First-principles data

At the HSE06 level, WRu2Ir (space group Cmcm) shows an electronic density of states near the Fermi level (within about 0.4 eV) of 0.396 states/eV per atom.

According to HSE06, Al8P5BiAs2 (space group Pm) has an enthalpy of formation of -0.58 eV atom⁻¹.

At the rMS-RPBEl level, a (100)-oriented PdPt2Ti2 surface (space group P4/mbm, No. 127) (thickness t = 14.6 Å) shows a calculated electronic band gap of 0.00 eV.

According to HSE06, a (010)-oriented O2SrZn surface (space group Pnma, No. 62) (thickness t = 8.3 Å) has a calculated direct band gap of 2.954 eV. In experiments on O2SrZn (Pnma), the band gap is 3.95 eV (nanostructure, optical absorption edge).

According to PBEsol, the (001) surface of Ba2HfO4 (space group I4/mmm) (6.7 Å film) has an average nearest-neighbor distance ⟨dNN⟩ of 2.301 Å, a film thickness measured between the outermost atomic centers of 4.149 Å and a shortest interatomic distance d_min of 2.074 Å.

At the PBEsol level, Hf10NiPd (space group C2/m) shows a V/N of 19.8 Å³ per atom.

According to HSE06, a (010)-oriented LaO2 surface (space group Amm2, No. 38) (thickness t = 3.7 Å) has an electron affinity χ of 0.95 eV.

At the r2SCAN level, Mo12SnPb3 (space group Fm-3) shows a V/N of 17.0 Å³ per atom.

At the HSE06 level, P on the S site (P_S) in Al2SSe2 (space group I41md, No. 109) (1 out of 6) shows a calculated maximum bandgap in the neighbourhood of the Fermi energy of 1.655 eV, a calculated electronic gap between occupied and empty levels of 1.655 eV, a total spin moment per cell of 1 μB and a max. atomic spin moment ms of 0.463 μB.

According to PBEsol, Cd2CsO8Ti2Tl3 (space group P-4, No. 81) has a V/N of 18.2 Å³ per atom.

At the HSE06@PBE level, the (010) surface of MgHf2O5 (space group Cmcm) (10.3 Å film) shows an ionization potential (IP) of 8.34 eV.

At the LDA level, hexagonal B2Ti shows an electronic density of states near the Fermi level (within about 0.4 eV) of 0.140 states/eV per atom.

According to HSE06, Hf substituting for Nb (next to 8 Mn and 6 Nb) in Nb3Mn2Ru (space group P4/mmm) (1 in 12) has a substitution energy of -0.53 eV.

At the r2SCAN level, the neutral Si self-interstitial (Si_i) in As4SiSnZn2 (space group I-42m, No. 121) (32-site supercell) (remark: doubtful: the cell, or its vacuum, may be too small for this result) shows a calculated electronic gap between occupied and empty levels of 0.000 eV.

At the PBEsol level, In on the W site (In_W) in MoPt2-type Pt2W (1 out of 9) shows a substitution energy of 0.72 eV.

At the PBEsol level, a (110)-oriented Ca2In2NSr2 surface (space group I41/amd, No. 141) (thickness t = 7.3 Å) shows an electronic density of states near the Fermi level (within about 0.2 eV) of 0.591 states/eV per atom.

At the PBEsol level, a (10-10)-oriented Mg3N2 surface (space group P63/mmc, No. 194) (thickness t = 6.0 Å) shows an ionization potential (IP) of 3.43 eV.

According to r2SCAN, Sn on the As site (Sn_As) in AsP3Si2Zn2 (space group C2, No. 5) (1 out of 4) has a substitution energy of 2.08 eV.

At the HISS level, MgCdSSe (space group Cm) shows a calculated direct band gap of 3.035 eV and a hole effective mass (harmonic mean over directions) of 0.535 m_0.

At the LDA level, Al2HfSc4 (space group R-3m, No. 166) shows an electronic density of states near the Fermi level (within about 0.2 eV) of 1.193 states/eV per atom.

According to PET-OMat-S (machine-learned potential), a neutral Zr-on-Hf antisite in MgHfZr6 (space group P4/mmm) (32-atom cell, from the pure elements) has a ΔEf of 0.05 eV.

At the HISS level, the neutral Ga self-interstitial (Ga_i) in Au3Ga2Y (space group P-1, No. 2) (24-site supercell) shows an electronic density of states near the Fermi level (within about 0.4 eV) of 0.260 states/eV per atom.

According to PBEsol, a neutral In vacancy (site 2 of 8) in In8N5P3 (space group Pm) (32-atom cell) (remark: doubtful: a label or description may not fit the structure that was computed) has an electronic density of states near the Fermi level (within about 0.4 eV) of 0.159 states/eV per atom.

At the TASK level, a neutral F vacancy (V_F) in CdFRaSb (space group P4/nmm, No. 129) (32-site supercell) (remark: doubtful: the moment doesn't fit the electron count, so bands are partly filled on this k-mesh) shows a total spin moment per cell of 0.505 μB and a max. atomic spin moment ms of 0.017 μB.